First-principles data

Task: estimate the DFT (PBEsol) result for Ni₄Bi₃Sb (space group P3̄m1, No. 164) (P3̄m1 configuration, 50% heteroatomic pairs).
Answer: D(E) averaged from about 0.4 eV below to about 0.4 eV above E_F 0.600 states/eV per atom and ΔE vs. P6̄m2 order -0.040 meV atom⁻¹

Task: estimate the DFT (PBE) result for ordered Ga₀.₈₇₅Al₀.₁₂₅As (space group Cm, No. 8) ((100) plane strained biaxially by +2%).
Answer: volume 24.7 Å3/atom

Task: estimate the DFT (PBEsol) result for CuBiSe₂ (space group R3m, No. 160).
Answer: calculated energy gap 0.00 eV

Q: What does MACE-MPA-0 (machine-learned potential) give for ZrGeSi₂O₈ (space group P3, No. 143) (at 2 gigapascals)?
A: The volume is 17.8 Å3/atom.

Q: What does r2SCAN+rVV10 give for spinel CdCr₂S₄ (space group Fd3̄m, No. 227)?
A: The volume is 19.2 Å3/atom.
Experimentally, it has a volume of 19.05 Å³/atom (diffraction).

Q: What does LAK give for Co4NiSi10 (space group Immm)?
A: The calculated energy gap is 0.00 eV.

Q: What does DFT (PBE) give for La2ScAlO6 (space group R-3) (+1.6% biaxial strain in the (0001) plane, other dimensions held)?
A: The strain energy E_s is 7.664 meV atom⁻¹ and the half-trace of the in-plane stress tensor (compression negative) is 6.172 GPa.

Task: estimate the B3PW91 result for wurtzite InAs (space group P63mc) (remark: doubtful: the run may have ended in a false, metastable or unconverged electronic or spin state).
Answer: calculated minimum direct band gap 0.399 eV
In experiments on InAs (wurtzite, P63mc), the band gap is 0.48 eV (nanostructure, 10 K, polarized photocurrent spectroscopy).

Task: estimate the AM05 result for Mn₃Ge (space group Pm3̄m, No. 221).
Answer: net magnetic moment μ 1.25 μ_B/atom
When Mn3Ge (D0_22, I4/mmm) is measured, the saturation moment per atom is 0.23 μB (298 K, composition Mn3.4Ge).

Q: What does PET-MAD-S 1.6 (machine-learned potential) give for CuIn₄ (space group I4/mmm, No. 139) (under uniaxial strain of +3% in the [001] direction) (remark: doubtful: it relaxed to a cell whose proportions differ from the given one's by over 8%)?
A: The strain energy E_s is 1.408 meV atom⁻¹ and the uniaxial stress σ (positive in tension) is 0.744 GPa.

Task: estimate the DFT (PBE) result for Ta2I (space group C2/m).
Answer: calculated energy gap 0.00 eV

Q: What does PET-OMat-S+D3(BJ) (machine-learned potential) give for La₂SSe₂ (space group P6̄m2, No. 187)?
A: The compression modulus is 50 GPa.

Task: estimate the DFT (PBEsol) result for scheelite-type CaMoO₄ (space group I4₁/a, No. 88) ((001) plane strained biaxially by -0.5%).
Answer: volume 12.7 Å3/atom
As measured, unstrained CaMoO4 (I41/a) has a volume of 12.98 Å³/atom (diffraction).

Task: estimate the DFT (PBEsol) result for K₅AgTe₃ (space group P6̄2m, No. 189) (remark: without LO-TO splitting).
Answer: ω_max(Γ) 146 cm⁻¹

Task: estimate the optB86b-vdW result for Co4Ni3Cu (space group Pmmm).
Answer: D(E) averaged from about 0.2 eV below to about 0.2 eV above E_F 1.163 states/eV per atom, spin polarization P close to the Fermi level -73.06 % and maximum site-projected spin moment 1.623 μ_B

Task: estimate the DFT (PBEsol) result for SnSi5Ge5C (space group Pm) (+2% uniaxial strain along [100]).
Answer: D(E) averaged from about 0.4 eV below to about 0.4 eV above E_F 0.124 states/eV per atom, strain energy E_s 2.709 meV atom⁻¹ and uniaxial stress σ (positive in tension) 2.159 GPa

Q: What does Stillinger-Weber (force field) give for a sheet of W2SeTe3 (+1.5% uniaxial strain in its plane, at right angles to a shortest lattice vector)?
A: The frequency of the lowest Γ-point optical mode (negative values denote imaginary frequencies) is 90.84 cm⁻¹.

Task: estimate the DFT (PBE) result for ordered IrGe₀.₂₅Si₀.₇₅ (space group Pm, No. 6).
Answer: density ρ 12.97 g/cm^3, avg. NN distance r_NN 2.441 Å, a 5.585 Å, cell length b 3.361 Å, c-axis lattice parameter 6.315 Å and β angle of the conventional unit cell 90.09 °

Task: estimate the DFT (PBEsol) result for MgInAlO₄ (space group Imma, No. 74) ((001) plane strained biaxially by -2.25%).
Answer: strain energy E_s 8.145 meV atom⁻¹ and half-trace of the in-plane stress tensor (compression negative) -5.126 GPa

Q: What does optB88-vdW give for ordered NiGe₀.₅Si₀.₅ (space group P2₁/m, No. 11) (remark: doubtful: it includes the strain energy of another functional's geometry)?
A: The formation energy from the elements is -0.35 eV per atom.

Q: What does AM05 give for ordered Sn₀.₂₅Ge₀.₇₅Se₀.₂₅Te₀.₇₅ (space group Cm, No. 8) ((001) plane strained biaxially by +1%)?
A: The calculated energy gap is 0.41 eV.

Task: estimate the r2SCAN meta-GGA result for InBPSb (space group R3m, No. 160).
Answer: formation energy from the elements 0.03 eV per atom

Task: estimate the DFT (PBEsol) result for rutile-type WO₂ (remark: doubtful: it includes the strain energy of another functional's geometry).
Answer: formation energy from the elements -1.95 eV per atom
In the lab, WO2 (P21/c) shows a formation enthalpy of -134 kcal/mol.

Task: estimate the DFT (PBEsol) result for tetragonal perovskite BaTiO₃ (+3% biaxial (100) strain at constant perpendicular cell length) (remark: without LO-TO splitting).
Answer: ω_max(Γ) 571 cm⁻¹
In experiments on unstrained BaTiO3 (P4mm), the highest zone-centre phonon is 515 cm⁻¹ (single crystal, Raman).

Task: estimate the DFT (PBEsol) result for InAlO3 (space group R3c) (+1% biaxial strain in the (11-20) plane).
Answer: c-axis lattice parameter 13.47 Å, density ρ 6.090 g/cm^3, avg. NN distance r_NN 1.938 Å, shortest O–neighbor distance in the first coordination shell 1.890 Å, longest O–neighbour distance in the first coordination sphere 2.293 Å and ε_⊥ (normal to the (112̄0) plane) -0.659 %

Task: estimate the Stillinger-Weber (force field) result for ZnS (space group P6₃mc, No. 186).
Answer: volume 19.8 Å3/atom
In experiments on ZnS (4-layer polytype, P63mc), the volume is 19.81 Å³/atom (diffraction).

Task: estimate the DFT (PBE) result for TiPt₃SSe₇ (space group Pm, No. 6) (at 2 gigapascals).
Answer: D(E) averaged from about 0.4 eV below to about 0.4 eV above E_F 0.245 states/eV per atom

Task: estimate the HSE06@PBE result for a sheet of ordered CdS₀.₅Se₀.₅.
Answer: calculated energy gap 0.88 eV

Task: estimate the rSCAN result for ordered Ge₀.₂₅Si₀.₇₅O₂ (space group Pmmm, No. 47) ([001], [100] shear strain component = +0.75%).
Answer: calculated energy gap 4.70 eV

Q: What does DFT (PBE) give for wurtzite MgO (space group P6₃mc, No. 186) (remark: without LO-TO splitting)?
A: The ω_max(Γ) is 516 cm⁻¹.
Experiment gives MgO (rocksalt, Fm-3m) a highest zone-centre phonon of 396.5 cm⁻¹ (single crystal, 295 K, infrared reflectance).

Task: estimate the DFT-LDA result for AlB₅N₆ (space group Cm, No. 8) ((001) plane strained biaxially by +2.4%).
Answer: strain energy E_s 18.98 meV atom⁻¹ and half-trace of the in-plane stress tensor (compression negative) 19.09 GPa

Q: What does r2SCAN+rVV10 give for SiO2 (space group P6422) (-0.8% biaxial strain in the (0001) plane)?
A: The strain energy E_s is 0.949 meV atom⁻¹ and the half-trace of the in-plane stress tensor (compression negative) is -1.182 GPa.